Calculated properties

tetragonal Zr₂TiO₆ (No. 136) was studied in r2SCAN, where its volume equals 12.0 Å^3/atom.

monoclinic Sc₆SiSe₅ (No. 12) was studied in r2SCAN, where its volume equals 20.5 Å^3/atom.

tetragonal copper selenophosphate (No. 121) was studied in r2SCAN, where its volume equals 20.4 Å^3/atom. As measured, Cu3PSe4 (Pmn21) has a volume of 20.39 Å³/atom (diffraction).

Within r2SCAN, monoclinic BaB₂S₄ (No. 9) is found to have a volume of 21.6 Å^3/atom. Experiment gives BaB2S4 (Cc) a volume of 20.99 Å³/atom (diffraction).

Within r2SCAN, gamma-titanium monohydride (No. 131) is found to have a volume of 9.9 Å^3/atom.

LaHO (P4/nmm) was studied in r2SCAN, where its volume equals 15.5 Å^3/atom.

hexagonal La₃FeAlS₇ (No. 173) was studied in r2SCAN, where its volume equals 22.8 Å^3/atom.

UGeTe (I4/mmm) was studied in r2SCAN, where its volume equals 25.6 Å^3/atom. In the lab, it shows a volume of 24.73 Å³/atom (diffraction).

Within r2SCAN, orthorhombic Tb(SeO₃)Cl (No. 62) is found to have a volume of 18.8 Å^3/atom.

Within r2SCAN, orthorhombic LaGaOSe₂ (No. 29) is found to have a volume of 22.1 Å^3/atom.

Within r²SCAN+rVV10, monoclinic plutonium tribromide (No. 12) is found to have a volume of 29.6 Å^3/atom.

Within r2SCAN, cubic V₃Rh (No. 223) is found to have a volume of 13.4 Å^3/atom. Measurements on V3Rh (Pm-3n) find a volume of 13.54 Å³/atom (diffraction).

Sn5Se7 (C2/m) was studied in r²SCAN+rVV10, where its volume equals 26.7 Å^3/atom.

Within r2SCAN, tetragonal La₄Cu₄O₄Se₃S (No. 99) is found to have a volume of 17.9 Å^3/atom.

Ga3SiCN3 (Pm) was studied in r2SCAN, where its volume equals 11.0 Å^3/atom.

Ba3In(BO3)3 (R-3) was studied in r2SCAN, where its volume equals 13.8 Å^3/atom.

pyrochlore neodymium stannate was studied in r2SCAN, where its volume equals 13.6 Å^3/atom.

Within r2SCAN, PdPtS2 (Pmmm) is found to have a volume of 18.8 Å^3/atom.

CrSi (P213) was studied in r2SCAN, where its volume equals 12.3 Å^3/atom. Experiment gives it a volume of 12.33 Å³/atom (diffraction).

Within r2SCAN, rhombohedral Tl₆TeO₆ (No. 148) is found to have a volume of 19.5 Å^3/atom. Experiment gives Tl6TeO6 (R-3) a volume of 19.02 Å³/atom (diffraction).

Within r2SCAN, BaLaBS4 (P21/m) is found to have a volume of 23.2 Å^3/atom.

Ca4Mg4Fe3H22 (P-43m) was studied in r2SCAN, where its volume equals 8.8 Å^3/atom.

Na2PdSe2 (Cmc21) was studied in r2SCAN, where its volume equals 22.5 Å^3/atom.

Within r2SCAN, orthorhombic CsIn₃F₁₀ (No. 51) is found to have a volume of 15.4 Å^3/atom.

Within r2SCAN, orthorhombic BaGaF₅ (No. 19) is found to have a volume of 13.9 Å^3/atom. In the lab, it shows a volume of 14.02 Å³/atom (diffraction).

Li2BaMnV2O8 (P-3) was studied in r²SCAN+U, where its volume equals 12.5 Å^3/atom. Experimentally, it has a volume of 12.64 Å³/atom (293 K, diffraction).

Within r2SCAN, jadeite (NaAlSi2O6) (C2/c) is found to have a volume of 10.1 Å^3/atom. In experiments on NaAlSi2O6 (C2/c), the volume is 10.02 Å³/atom (64 K, diffraction).

monoclinic niobium oxide diiodide (No. 5) was studied in r²SCAN+rVV10, where its volume equals 27.1 Å^3/atom.

Within r²SCAN+U, orthorhombic rubidium hexafluorouranate(IV) (No. 63) is found to have a volume of 17.7 Å^3/atom. Experiment gives it a volume of 17.70 Å³/atom (diffraction).

CaCu2O2 (I41/amd) was studied in r2SCAN, where its volume equals 13.1 Å^3/atom.

rhombohedral YBi₃O₆ (No. 148) was studied in r2SCAN, where its volume equals 17.3 Å^3/atom.

tetragonal BaNd₂PdO₅ (No. 127) was studied in r2SCAN, where its volume equals 15.0 Å^3/atom. Measurements on BaNd2PdO5 (P4/mbm) find a volume of 14.88 Å³/atom (diffraction).